DFT results

ZrPtSi (space group P63mc) / r2SCAN meta-GGA / volume 17.2 A^3/atom; vs experiment: ZrPtSi (Pnma): volume 16.17 Å³/atom (295 K, diffraction)
MoAs2 (space group No. 12) / DFT (PBE) / volume 17.2 A^3/atom; vs experiment: MoAs2 (C2): volume 16.77 Å³/atom (diffraction)